First-principles data

DFT (r2SCAN) run on lanthanum copper sulfide (LaCuS2) in P2_1/c, no. 14 finished: a = 6.619 angstrom, cell length b = 7.310 angstrom, unit cell dimension c = 6.930 angstrom; vs measured: a = 6.619, b = 7.31, c = 6.926 Å (diffraction, on the paper's own axes)
DFT (r2SCAN) run on Zr3PdNiCuAl3 in P-6, no. 174 finished: a = 6.657 angstrom, unit cell dimension c = 3.909 angstrom